Simulation summary

We ran DFT-PBEsol on TlCl(001) surface in Fm-3m (d_slab = 13.1 Å) and found that its E_vac − E_VBM is 5.59 eV.
We ran DFT-PBEsol on a (001) film of AgCl (about 11 Å thick) and found that its E_vac − E_CBM is 4.50 eV.
We ran DFT-HSE06 on the (11-20) surface of CuGaSTe in R3m (6.0 Å film) and found that its calculated Eg (direct) is 1.188 eV.
When a neutral Li interstitial in InGa2Bi3 in P3m1 (24-atom cell) is calculated with DFT-PBE, the density of states within about 0.4 eV of the Fermi energy is 0.155 states/eV per atom.
We ran DFT-PBE on a film, in (0001) orientation, of Co (around 12 angstroms thick, outermost cobalt swapped out for ruthenium) and found that its work function Φ is 5.06 eV.
We ran DFT-PBEsol on NaCl-type GdN(001) surface (d_slab = 19.7 Å) and found that its work function Φ is 2.91 eV.
When Sn3Cd2ZnO6 in Cm is calculated with DFT (LDA) (remark: doubtful: it includes the strain energy of another functional's geometry), the ΔHf is -1.45 eV atom⁻¹.
We ran DFT-PBEsol on a film, in (0001) orientation, of Sb (around 15 angstroms thick, outermost antimony swapped out for arsenic) and found that its density of states within about 0.2 eV of the Fermi energy is 0.162 states/eV per atom.
We ran MACE-MPA-0 (machine-learned potential) on GaAlIn2P3As in Amm2 and found that its highest Γ-point phonon frequency of the simulation cell is 391.4 1/cm and its mixing enthalpy with respect to Amm2 In2Ga2P3As and Amm2 In2Al2P3As is 6.750 meV per atom.
We ran r2SCAN+rVV10 on a sheet of CdNiCl4 in C2/m (1 layer) and found that its net magnetization is 0.33 Bohr magnetons per atom.
We ran DFT-PBEsol on GaInScN3(11-20) surface in P3m1 (d_slab = 7.9 Å) and found that its work function Φ is 4.34 eV.
When a two-dimensional crystal of rhombohedral graphite (C) in R-3m (1 layer thick) is calculated with PET-OMAD-S (machine-learned potential) (remark: doubtful: it includes the strain energy of another functional's geometry), the energy of cleavage is -0.03 J m⁻².
When In2GaAlN4 in P3m1 is calculated with DFT-PBE, the a is 3.366 Å, the c-axis length is 11.06 Å, the mass per unit volume is 5.851 g/cm^3, the avg. NN distance rNN is 1.992 Å and the minimum interatomic distance is 1.877 Å.
When CsCl-type AlPt(110) surface (d_slab = 4.3 Å) is calculated with DFT (LDA), the work function Φ is 5.03 eV.
We ran DFT-PBEsol on neutral Vac_Pt in ZnPtLa2Ge2 in P-6m2 (24-atom supercell) and found that its average outward displacement of the defect's nearest neighbors is -0.015 Å and its maximum host-atom displacement is 0.025 Å.
We ran DFT (LDA) on Ga2PSb in R3m and found that its density of states within about 0.4 eV of the Fermi energy is 0.062 states/eV per atom.
When NaCl-type SrO(001) surface (d_slab = 13.0 Å) is calculated with DFT-PBE, the avg. NN distance rNN is 2.541 Å, the film thickness t from the outermost nuclear positions is 10.34 Å and the minimum interatomic distance is 2.509 Å.
We ran DFT (LDA) on SnPbSr4Ba2O2 in P-4m2 and found that its mixing enthalpy with respect to P4/mmm Sr6PbSnO2 and P4/mmm Ba6PbSnO2 is 25.20 meV per atom.
When the (11-20) surface of BAlNP in R3m (9.5 Å film) is calculated with DFT-PBEsol, the E_vac − E_CBM is 4.11 eV.
When GaAl2In3As3Sb3 in Cm is calculated with SCAN (remark: doubtful: it includes the strain energy of another functional's geometry), the ΔHf is -0.22 eV atom⁻¹.
We ran SevenNet-0 (machine-learned potential) on a neutral O vacancy in akimotoite (MgSiO3) in R-3 (40-atom cell, from the pure elements) and found that its defect formation energy is 7.38 eV.
We ran PBEsol+D3 on zinc-blende GaAs in F-43m and found that its mean atomic volume is 22.7 Å³ per atom. In experiments on it, the volume is 22.59 Å³/atom (diffraction).
We ran PW91 on KCsTe3(110) surface in Cmc2_1 (d_slab = 13.9 Å) and found that its E_vac − E_VBM is 4.19 eV.
We ran vdW-DF-cx on a sheet of GeBi2Te4 in R-3m (2 layers) and found that its E_vac − E_CBM is 4.44 eV.